Calculated properties

DFT (PBEsol) run on Ta3NbC4 in Pm-3m, +2.4% biaxial strain in the (001) plane, other dimensions held (remark: doubtful: it includes the strain energy of another functional's geometry) finished: E_strain = 53.84 meV per atom
DFT (PBEsol) run on MoSn2 in P6222 finished: mean atomic volume = 19.2 A^3/atom
DFT (PBEsol) run on titanium orthosilicate (TiSiO4) in #113 (remark: doubtful: it includes the strain energy of another functional's geometry) finished: formation energy per atom = -2.84 eV/atom
DFT (PBE) run on PtPd3SiGe3 in #6, +2% biaxial strain in the (001) plane, other dimensions held finished: average nearest-neighbor distance ⟨dNN⟩ = 2.518 angstrom, minimum distance from Ge to its nearest neighbors = 2.541 angstrom, longest Ge–neighbour distance in the first coordination sphere = 3.078 angstrom
CHGNet 0.3.0+D3(BJ) (machine-learned potential) run on potassium niobate (KNbO3) in #99, +2.4% uniaxial strain along [100] finished: E_strain = 5.519 meV per atom, tension-positive uniaxial stress = 5.668 GPa
SevenNet-0 (machine-learned potential) run on SnSiO4 in #4 (remark: without LO-TO splitting) finished: maximum zone-center phonon frequency (no LO-TO splitting) = 1110 cm-1
HSE06 hybrid DFT run on Pb2TiZrO6 in #123 finished: calculated electronic band gap = 3.34 eV
DFT (PBE) run on Cu3In2AlO6 in #12, +3% biaxial strain in the (001) plane, other dimensions held (remark: doubtful: the gap is so narrow that the bands may be inverted) finished: electron effective mass = 0.48 m₀
DFT-LDA run on Ga3PAs2 in #44 finished: Hill-averaged shear modulus GH = 49.08 GPa, VRH Young's modulus = 122.1 GPa, isotropic Poisson ratio (VRH) = 0.244, empirical-model Hv = 7.411 GPa, polycrystalline longitudinal sound velocity = 5.339 km/s
PET-MAD-S 1.6 (machine-learned potential) run on ScZn2Te3H in P-6m2 finished: lowest optical-branch frequency at the BZ center (negative for an imaginary mode) = 49.53 cm-1
MACE-MPA-0 (machine-learned potential) run on Cu2BaO2 in I41/amd finished: formation energy per atom = -1.43 eV/atom
DFT (PBEsol) run on MgZnGe2O6 in #146, -1.2% uniaxial strain along [11-20] finished: electron effective mass = 0.28 m₀
CHGNet 0.3.0 (machine-learned potential) run on Si6C5Ge in #8, -1.6% uniaxial strain along [001] finished: E_strain = 1.460 meV per atom, tension-positive uniaxial stress = -2.457 GPa
PBEsol+D3 run on AuAlCl4 in #12 finished: harmonic average of the effective mass of holes over crystal directions = 2.401 m₀
DFT (PBE) run on tin dioxide (SnO2) in #155 finished: lowest optical-branch frequency at the BZ center (negative for an imaginary mode) = -48.85 cm-1, ⟨ε∞⟩ = 2.682, static refractive index n(0) averaged over directions = 1.638, birefringence n∥ − n⊥ relative to the optic axis = 0.073 [experiment: SnO2 (P42/mnm): refractive index = 2 (mean index); SnO2 (cassiterite (rutile), P42/mnm): size of the birefringence = 0.097 (at 589 nm); SnO2 (rutile, P42/mnm): electronic permittivity = 3.92 (low temperature)]
MACE-MPA-0 (machine-learned potential) run on Mn5NiO8 in R-3m (remark: not the ground state) finished: mean atomic volume = 11.5 A^3/atom
DFT (PBEsol) run on Co2SiGe in P4/mmm, +2% uniaxial strain along [110], other dimensions held finished: density of states within about 0.2 eV of the Fermi energy = 0.800 states/eV per atom, Fermi-surface average of vF = 2.927 10⁵ m/s, spin polarization near EF = -49.73 %, maximum local spin moment = 0.622 μB
DFT (PBEsol) run on Cd3HgTe4 in #156, +0.5% biaxial strain in the (0001) plane finished: E_strain = 0.308 meV per atom, average in-plane stress (σxx + σyy)/2 (tensile > 0) = 0.367 GPa
LDA+U run on GeSiO4 in P63mc (remark: doubtful) finished: harmonic average of the effective mass of holes over crystal directions = 1.711 m₀
MACE-MPA-0 (machine-learned potential) run on Tl2Ga2SeTe3 in #42, +0.75% uniaxial strain along [100] finished: E_strain = 0.324 meV per atom, tension-positive uniaxial stress = 0.450 GPa
DFT (PBEsol) run on AuSi2N3 in #36, +1.2% biaxial strain in the (100) plane finished: electron effective mass = 1.15 m₀
DFT (PBEsol) run on Au2AgSn in #187 finished: density of states within about 0.2 eV of the Fermi energy = 0.508 states/eV per atom
PBE+U run on Mg2GeZnO4 in R3m finished: calculated Eg^dir = 2.113 eV
TPSS run on AgCu2Al in #156, at 7.5 GPa finished: density of states within about 0.4 eV of the Fermi energy = 0.251 states/eV per atom
Stillinger-Weber (force field) run on W2MoS3Se3, sheet, +1% biaxial strain in its plane finished: E_strain = 2.608 meV per atom, mean normal membrane stress (tension positive) = 1.375 N/m
PBE+D3(BJ) run on CuPt-ordered InGaP2 in R3m, +3% biaxial strain in the (0001) plane (remark: without LO-TO splitting) finished: maximum zone-center phonon frequency (no LO-TO splitting) = 347 cm-1 [experiment: unstrained InGaP2 (alloy, F-43m): highest zone-centre phonon = 372 cm⁻¹ (infrared transmission)]
DFT (PBE) run on Pr2Cr17B3 in #166 finished: lattice parameter along the a axis = 8.947 angstrom, length of lattice vector c = 12.60 angstrom
HSE06 hybrid DFT run on 3C-aluminum nitride, -2% biaxial strain in the (111) plane finished: calculated Eg^dir = 5.951 eV [experiment: AlN (F-43m): smallest direct gap = 5.93 eV (film, spectroscopic ellipsometry)]
DFT (PBE) run on In2GaAl2P5 in #8, -1% biaxial strain in the (001) plane (remark: doubtful) finished: electron effective mass = 0.13 m₀
DFT (PBE) run on cubic cesium tin bromide in #221, +2% uniaxial strain along [110] finished: harmonic average of the effective mass of holes over crystal directions = 0.076 m₀, E_strain = 0.833 meV per atom, tension-positive uniaxial stress = 0.328 GPa
DFT (PBEsol) run on In2Ga2Se3Te, sheet, +0.75% biaxial strain in its plane finished: average nearest-neighbor distance ⟨dNN⟩ = 2.531 angstrom, thickness between the outermost atoms = 5.281 angstrom, minimum distance from Te to its nearest neighbors = 2.631 angstrom, longest Te–neighbour distance in the first coordination sphere = 2.798 angstrom
GFN1-xTB (tight binding) run on TaW3Se8 in #44 (remark: without LO-TO splitting) finished: maximum zone-center phonon frequency (no LO-TO splitting) = 304 cm-1